Computed values

According to PBE linear response, mean field, Co5 Y1 (space group P6/mmm) (transition: Curie) has a mean-field Curie temperature by linear response of 1467 K.

According to PBE, B1 Co1 Ta1 (space group P6̄2m) has a volume of 11.0 Å³ per atom.

According to r2SCAN+rVV10, Br4 Fr2 Pd1 (space group Cmce) has a computed band gap of 1.00 eV.

According to r2SCAN+U, Cr1 Mo1 O4 (space group P1) has a largest atomic moment of 2.35 μB, a magnetisation of 0.73 T, a size of the spin polarisation at Fermi level of 100 % and a lead of parallel spins over the best other order of 17.3 meV per magnetic atom.

According to r2SCAN+rVV10, YCmBr₆ (space group R3) has a formation energy of -2.07 eV per atom.

When PbI2 (P-3m1) is measured, the cohesive energy is 2.02 eV per atom (heats of formation). When PbI2 (hexagonal (brucite type), P-3m1) is measured, the density is 6.16 g/cm³. According to PBE, PbI₂ (lead(II) iodide) (space group Cmmm) has a density of 5.37 g/cm³, an energy above competing phases of 115 meV/atom and a cohesive energy of 2.41 eV/atom.

At the HSE06 level, Cs2 Se3 (space group Cmc2₁) shows a computed band gap of 1.69 eV.

According to r2SCAN, Lu1 P3 Y2 (space group P3̄m1) (species: P) has a mean energy to give off all its P as a solid of 3.69 eV per P atom and a mass that it can give off as P of 20.8 %.

Measurements on MnS (alabandite, Fm-3m) find a Néel temperature of 165 K. At the PBE force theorem, Monte Carlo level, MnS (manganese(II) sulfide) (space group P6₃/mmc) (transition: Néel) shows a Néel temperature by the force theorem of 989 K.

At the an optimally tuned hybrid (PBE-based) level, Li4 S4 Zr1 (space group C2/m) shows a tuned share of exact exchange at short range of 34.2 % and a spread of the Wannier function that it's tuned on of 2.02 Å².

At the PBE level, KNa2VO4 (space group Pmn21) shows a computed least direct gap of 4.04 eV.

According to PBE, CsAgS (space group Cmcm) has a formation energy of -0.74 eV per atom.

At the r2SCAN level, CrTaO₄ (chromium tantalate) (space group I4₁md) shows a magnetic moment of 0.00 μB per atom.

According to r2SCAN, Cs2 O5 V2 (space group C2/m) has a shear modulus of 29 GPa and a Young's modulus of 75 GPa.

At the r2SCAN level, Eu2 F2 O4 S1 (space group C2) shows a formation energy of -2.87 eV per atom.

According to HSE06, GeIrS (space group P21/c) has a computed band gap of 0.73 eV.

According to HSE06, Cl2 Pd3 S3 Se1 (space group Cm) has a computed band gap of 1.26 eV.

According to r2SCAN+U+rVV10, Au1 Cl6 Fe1 Rb2 (space group I4/mmm) has a density of 4.06 g/cm³.

At the r2SCAN level, LuMnSi (space group P4/nmm) shows a density of 7.94 g/cm³, an energy above competing phases of 16 meV/atom, a cohesive energy of 4.72 eV/atom and a states at Fermi level of 0.64 per eV per atom.

At the r2SCAN+rVV10 level, F5 K1 Mg1 Sr1 (space group P4/nmm) shows a magnetic moment of 0.00 μB per atom.

According to r2SCAN, Ti2Nb2As3 (space group I213) (remark: the magnetic order is undecided) has a magnetic moment of 0.22 μB per atom.

According to r2SCAN+U+rVV10, Cl12 Mn5 Na2 (space group C2/m) (remark: the magnetic order is undecided) has a largest atomic moment of 4.49 μB, a magnetisation of 0.00 T and a lead of parallel spins over the best other order of -1.9 meV per magnetic atom.

According to r2SCAN+rVV10, RbAu2Br6Cl (space group Cc) (no spin) has a volume of 31.1 Å³ per atom.

At the r2SCAN level, La6Co13In (space group I4/mcm) shows a magnetic moment of 1.03 μB per atom.

At the HSE06 level, Ag1 P2 Sc1 Se6 (space group P3̄1c) shows a computed band gap of 2.39 eV.

According to HSE06, Zr(HPO₃)₂ (zirconium phosphite) (space group P3̄) has a computed least direct gap of 6.22 eV.

According to r2SCAN, hcp Y (space group P63/mmc) (no spin) has a formation energy of 0.04 eV per atom.

According to r2SCAN+rVV10, EuHPO4 (space group P21/m) has a density of 4.97 g/cm³, an energy above competing phases of 31 meV/atom and a cohesive energy of 5.39 eV/atom.

According to PBE, Nd2MgSiO6 (space group Fm-3m) (no spin) has a density of 6.66 g/cm³.

According to r2SCAN+U, Ba4 Co1 O5 (space group R3̄m) has a density of 5.33 g/cm³.

At the r2SCAN+U level, NaLaVO4 (space group P4/nmm) shows a magnetic moment of 0.00 μB per atom.

In experiments on Ge2 La1 Li1 (Pnma), the volume is 21.35 Å³/atom (200 K, diffraction). At the PBE level, Ge2 La1 Li1 (space group Pnma) shows a volume of 21.8 Å³ per atom.